Calculated properties

PBE0 predicts that InLuF6 (Fm-3m) has a volume per atom of 18.7 Å³/atom.

r²SCAN gives TlInTe2 (I-42d) a volume per atom of 38.7 Å³/atom. Experimentally, TlInTe2 (I4/mcm) has a volume of 32.28 Å³/atom (diffraction).

GGA-PBE predicts that W2Mg3B10 (Cmmm) has a mass per unit volume of 6.78 g/cm³, an E_compound − E_competing phases of -42 meV atom⁻¹, a cohesive energy E_c of 5.84 eV per atom and a density of states at the Fermi energy of 0.22 per eV per atom.

r²SCAN predicts that BeLiBO3 (P2_1) has a volume per atom of 7.8 Å³/atom. In the lab, BeLiBO3 (P-1) shows a volume of 8.54 Å³/atom (293 K, diffraction).

r²SCAN+U gives BeFeF5 (Cmc21) a calculated E_g (direct) of 4.29 eV.

r²SCAN gives SnAuLi2 (F-43m) a mass per unit volume of 8.05 g/cm³, an E_compound − E_competing phases of -64 meV atom⁻¹, a cohesive energy E_c of 3.01 eV per atom and a density of states at the Fermi energy of 0.24 per eV per atom.

r²SCAN predicts that ReHfNaH6 (F-43m) has an enthalpy of formation of -0.35 eV per atom.

r²SCAN predicts that Mn4Li5Sb4 (P4mm) has a highest magnetic moment on any atom of 4.11 μB, a magnetisation μ_0M of 0.00 T, an absolute value of the spin polarization at E_F of 0.0 % and a magnetic energy difference ΔE = E_other − E_FM (lowest-energy other order) of -162 meV per magnetic atom.

r²SCAN predicts that CdCl2-type nickel(II) bromide has a highest magnetic moment on any atom of 1.54 μB, a magnetisation μ_0M of 0.00 T and a magnetic energy difference ΔE = E_other − E_FM (lowest-energy other order) of -2 meV per magnetic atom. In experiments on it, the ordered moment is 2 μB (CdCl2 type, for Ni).

optB86b-vdW predicts that AuAgCl2F2 (P2_1/c) has a net magnetic moment μ of 0.00 Bohr magnetons per atom.

r²SCAN+rVV10 gives Tl4Au3Te4 (P2/m) a mass per unit volume of 9.50 g/cm³, a cohesive energy E_c of 2.99 eV per atom and a density of states at the Fermi energy of 0.304 per eV per atom.

r²SCAN predicts that Sn4NaCs3 (Cmcm) has a calculated bandgap energy of 1.25 eV.

HSE gives TlCs3PoS (P-1) a calculated bandgap energy of 2.15 eV.

rev-vdW-DF2 gives SnNaAs (P6_3mc) a mass per unit volume of 4.36 g/cm³ and an E_compound − E_competing phases of -34 meV atom⁻¹.

r²SCAN+rVV10 gives Cu2GeTe2Se (Cc) a net magnetic moment μ of 0.00 Bohr magnetons per atom.

r²SCAN gives CrRbH2O (Ama2) a net magnetic moment μ of 0.00 Bohr magnetons per atom.

HSE predicts that rock-salt rubidium bromide has a calculated bandgap energy of 5.53 eV. When it is measured, the band gap is 7.4 eV (rocksalt).

GGA-PBEsol predicts that Al2SmGe2 (P-3m1) has a f → unoccupied band transition energy within Hubbard-I of 5.9 eV.

r²SCAN gives Ga2Pr (P6/mmm) (remark: 4f moments left out) a net magnetic moment μ of 0.00 Bohr magnetons per atom.

r²SCAN+U gives FeCaF5 (C2/c) a volume per atom of 14.5 Å³/atom. Experimentally, FeCaF5 (P21/c) has a volume of 14.11 Å³/atom (diffraction).

r²SCAN predicts that Fe2CuGe (F-43m) has a highest magnetic moment on any atom of 2.82 μB, a magnetisation μ_0M of 0.00 T, an absolute value of the spin polarization at E_F of 0.0 % and a magnetic energy difference ΔE = E_other − E_FM (lowest-energy other order) of -13.6 meV per magnetic atom.

r²SCAN gives RaAg3P2O8 (C2/m) a highest magnetic moment on any atom of 0.41 μB, a magnetisation μ_0M of 0.00 T and a magnetic energy difference ΔE = E_other − E_FM (lowest-energy other order) of -32 meV per magnetic atom.

r²SCAN predicts that FeNiP4 (P21) has a volume per atom of 13.2 Å³/atom.

r²SCAN predicts that zinc sulphate (P-42_1c) (treated as non-magnetic) has a mass per unit volume of 2.44 g/cm³ and a cohesive energy E_c of 4.16 eV per atom. In the lab, ZnSO4 (Pnma) shows a cohesive energy of 2389 kJ/mol (enthalpy of atomisation at 298.15 K). In the lab, ZnSO4 (orthorhombic, Pnma) shows a density of 3.8 g/cm³ (298 K).